AgCuAu2Sn2 in #67
functional: BEEF-vdW
remark: doubtful: it includes the strain energy of another functional's geometry
heat of formation: -0.03 eV atom⁻¹

In2AlPSb2 in #119, (100) slab, 4.4 Å film
functional: HISS+SOC
IP: 5.40 eV

Rb6Na2Au4Bi3Sb in #8
functional: r2SCAN
mh* (harmonic average over directions): 1.435 m_0
energy relative to the composition-weighted average of Rb3NaAu2Sb2 and Rb3NaAu2Bi2 in their Pm forms: 1.557 meV per atom

ZnGa2Se4 in #227
functional: LDA
heat of formation: -0.51 eV atom⁻¹

Y2CoSi2 in #12
functional: r2SCAN
average volume per atom: 18.9 Å³ per atom

Cs2TcBr6 in Fm-3m, (110) surface, 7.4 Å film
functional: HSE06
calculated E_gap: 0.00 eV

ZnP2 in #33, (100) slab, 4.6 Å film
functional: HISS
calculated direct band gap: 2.851 eV
measured: bulk ZnP2 (P43212): smallest direct gap = 2.46 eV (at an unstated temperature)

YFe2Ge2 in #139, (100) slab, 3.9 Å film
functional: r2SCAN
DOS within ~0.2 eV of EF: 0.604 states/eV per atom
spin polarization around the Fermi energy: 2.72 %
largest local spin magnetic moment μ_spin: 2.381 Bohr magnetons

Mg2InBi in #59, In-site Cd (CdIn), 1 in 8
functional: WC
remark: doubtful: it includes the strain energy of another functional's geometry
energy of substitution: 0.01 eV

Mg3Ag3Zn2 in #2
functional: PBEsol
DOS within ~0.4 eV of EF: 0.266 states/eV per atom

InGa6P7 in R3
functional: HSE06
a-axis lattice constant: 10.34 Å
cell length c: 9.573 Å

Zr2AgSe4 in I41/amd
functional: r2SCAN
a-axis lattice constant: 7.920 Å
cell length c: 11.24 Å

Co2Cu2Ni in #12
functional: r2SCAN
mass per unit volume: 9.151 g/cm3
mean distance to the closest neighbouring atom: 2.427 Å
a-axis lattice constant: 7.786 Å
b: 3.528 Å
cell length c: 5.484 Å
lattice angle β of the conventional cell: 133.0 deg

ordered Cd0.5Hg0.5Se0.25Te0.75 in #8
functional: SevenNet-0+D3(BJ) (machine-learned potential)
average volume per atom: 33.6 Å³ per atom

BaCaMg in #107, Mg-site Zn (ZnMg), 1 in 9
functional: HSE06
DOS within ~0.4 eV of EF: 0.903 states/eV per atom

YCo4Sn2Ge4 in #121, (001) slab, 4.2 Å film
functional: PBEsol
electron work function: 4.86 eV